Simulation summary

At the HSEsol level, ZnLi₂SiSe₄ in I4̄ shows an atomic volume of 22.2 Å^3/atom.
At the DFT (PBE) level, Nd3NiPd2Sn3 in P-62m shows an atomic volume of 22.8 Å^3/atom.
At the DFT (r2SCAN) level, Ni₃Lu₂La₂O₉ in C2/m shows an atomic volume of 12.4 Å^3/atom.
At the DFT (r2SCAN) level, PbAu₄AgMg₂ in P6₃/mmc shows an atomic volume of 19.6 Å^3/atom.
At the r²SCAN+D4 level, S₂O₃F₄ in P1 shows an atomic volume of 14.8 Å^3/atom.
At the DFT (PBE) level, Os5ZnB4 in P3m1 shows an atomic volume of 11.3 Å^3/atom.
At the r²SCAN+D3 level, IrLa₂I₂ in R3̄m shows an atomic volume of 34.6 Å^3/atom.
At the r²SCAN+rVV10 level, Bi₂MgSr in I4/mmm shows an atomic volume of 31.5 Å^3/atom.
At the DFT (r2SCAN) level, Mn₃Co₂O₈ in R3̄m shows an atomic volume of 10.2 Å^3/atom. Experimentally, Mn3Co2O8 (Pmn21) has a volume of 10.16 Å³/atom (diffraction).
According to DFT (r2SCAN), CmTlPb₂Po₄ in I4̄m2 has an atomic volume of 37.0 Å^3/atom.
According to r²SCAN+D4, AsCl₅ in R3m has an atomic volume of 30.7 Å^3/atom.
According to DFT (r2SCAN), Mn2Ni6H in P4/mmm has an atomic volume of 10.2 Å^3/atom.